Within the RPA on the volume (on r²SCAN's orbitals), M'-yttrium orthotantalate (No. 13) is found to have a volume by the RPA of 12.13 Å³ per atom. When it is measured, the volume is 12.25 Å³/atom (diffraction). MgHg₃S₄ (No. 215) was studied in the RPA on the volume (on r²SCAN's orbitals), where its volume by the RPA equals 24.74 Å³ per atom.